Simulation summary

MS2 gives monoclinic Ga<sub>5</sub>N<sub>2</sub>As<sub>3</sub> [C2] (remark: doubtful: it includes the strain energy of another functional's geometry) an E<sub>form</sub> of -0.22 eV/atom. DFT (PBE) gives monoclinic Y<sub>3</sub>ScGaInN<sub>6</sub> [Cm] (remark: doubtful: it includes the strain energy of another functional's geometry) an E<sub>form</sub> of -1.06 eV/atom. r2SCAN meta-GGA gives a Se-on-P substitution (site 1 of 2) in trigonal Ga<sub>3</sub>PSb<sub>2</sub> [P3m1] (1 in 6) (remark: doubtful: it includes the strain energy of another functional's geometry) a substitutional energy of -0.10 eV. DFT-LDA gives cubic ZnCd<sub>3</sub>Se<sub>4</sub> [P-43m] a mean atomic volume of 25.6 Å³/atom. DFT (PBEsol) predicts that rhombohedral ScLa<sub>2</sub>FeO<sub>6</sub> [R-3] (remark: not the ground state) has a mean separation ⟨d⟩ between lanthanum and its 6 closest neighbors of 2.565 angstrom. DFT (PBEsol) predicts that orthorhombic Sr<sub>3</sub>Ca<sub>3</sub>Au<sub>2</sub>Hg<sub>2</sub> [Amm2] has a mean atomic volume of 30.4 Å³/atom. r2SCAN meta-GGA predicts that the (10-10) surface of SrAg4Sb2 [R-3m] (4.1 Å film) has a surface formation energy of 0.77 J m⁻². r²SCAN+D4 predicts that the neutral In self-interstitial in monoclinic In<sub>2</sub>Al<sub>3</sub>Sb<sub>5</sub> [Cm] (30-atom cell, from the pure elements) (remark: doubtful: it includes the strain energy of another functional's geometry) has a formation energy of 2.18 eV. SevenNet-0 (machine-learned potential) predicts that a neutral O interstitial in HfTiO4 [P21] (24-atom cell, from the pure elements) has a formation energy of 1.82 eV. DFT (PBE) predicts that an isolated sheet of ZnH<sub>2</sub>O<sub>2</sub> has an EA of 1.65 eV. DFT (PBE) gives AuSn2Sb2 [Aea2] (remark: doubtful) an average DOS within approximately ±0.2 eV of the Fermi level of 0.483 states/eV per atom. DFT (PBE) predicts that trigonal Al<sub>2</sub>Cu [P-3m1] (under +2% of biaxial strain in the (0001) plane ({111} on the underlying cubic axes)) (remark: doubtful) has an average DOS within approximately ±0.4 eV of the Fermi level of 0.303 states/eV per atom. PET-OMat-S (machine-learned potential) gives a (001) slab of E-phase TiNiSi (10.4 Å film) a surface formation energy of 2.39 J m⁻². PBE+D3(BJ) predicts that an isolated sheet of monoclinic W<sub>3</sub>MoS<sub>7</sub>Te [Cm] (1 layer) has an electron effective mass m* of 0.49 m0. DFT-LDA gives a sheet of 2H-WSSe [P63mc] (3 layers) a hole eff. mass (directional harmonic avg.) of 0.982 m0. DFT (PBEsol) gives a Zn-on-Cu substitution (7-fold site) in monoclinic Cu<sub>3</sub>Se<sub>2</sub> [Cm] (1 in 18) an average DOS within approximately ±0.4 eV of the Fermi level of 0.534 states/eV per atom. DFT (PBEsol) gives a (010) slab of monoclinic Ge<sub>2</sub>BiSbTe<sub>5</sub> [Cm] (9.1 Å film) a mean nearest-neighbour distance of 2.824 angstrom, a film thickness t from the outermost nuclear positions of 6.553 angstrom and a minimum distance between any two atoms of 2.704 angstrom. PBE+D3(BJ) gives a (100) slab of orthorhombic Na<sub>2</sub>Au<sub>3</sub> [Immm] (9.5 Å film) an average DOS within approximately ±0.2 eV of the Fermi level of 0.190 states/eV per atom. DFT (PBEsol) predicts that a neutral Pb vacancy in Mg5Pb [R32] (24-atom cell, Mg-rich) has a formation energy of 0.79 eV. LDA (VWN) predicts that a sheet of Bi3Se4 [R-3m] (1 layer) has an average DOS within approximately ±0.2 eV of the Fermi level of 0.325 states/eV per atom. Experimentally, CrSBr (Pmmn) has an ordered moment of 3.09 μB (orthorhombic FeOCl-type, for Cr, 1.8 K, neutron powder diffraction). r2SCAN meta-GGA predicts that CrSBr [Pmmn] has a maximum spin magnetic moment on a single atom of 2.821 μ_B. r2SCAN meta-GGA gives cubic ReSi (rhenium monosilicide) [P2<sub>1</sub>3] an average DOS within approximately ±0.4 eV of the Fermi level of 0.585 states/eV per atom. DFT-LDA gives chalcopyrite LGSe an electron effective mass m* of 0.23 m0. DFT-LDA predicts that a Br-on-Te substitution (site 3 of 6) in monoclinic Bi<sub>3</sub>SbTe<sub>6</sub> [Cm] (1 in 18) has a calculated occupied-unoccupied gap of 0.000 eV. DFT (PBE) gives a (11-20) slab of rhombohedral CoNiSi<sub>4</sub> [R-3m] (3.8 Å film) a surface formation energy of 1.45 J m⁻². DFT-LDA gives a (001) slab of orthorhombic Fe<sub>2</sub>Ni<sub>3</sub> [Immm] (19.0 Å film) a work function φ of 4.49 eV. PBE0@PBE gives a (010) slab of monoclinic InGa<sub>2</sub>Al<sub>2</sub>As<sub>5</sub> [Cm] (6.2 Å film) a calculated VBM–CBM gap of 1.69 eV. DFT (PBE) predicts that VFeCoSi [F-43m] has a mean atomic volume of 11.3 Å³/atom. optB88-vdW predicts that the (110) surface of Sc3Al2N5 [I4/mmm] (8.7 Å film) (remark: doubtful: it includes the strain energy of another functional's geometry) has a surface formation energy of 1.33 J m⁻². mBJ gives orthorhombic K<sub>2</sub>MnTe<sub>2</sub> [Ibam] a net spin moment of 1.00 μB per atom. DFT (PBEsol) gives monoclinic GeCSi<sub>6</sub> [Cm] a mean atomic volume of 17.9 Å³/atom. revPBE gives a (100) slab of FeB-type YPt (10.4 Å film) an average DOS within approximately ±0.2 eV of the Fermi level of 0.662 states/eV per atom.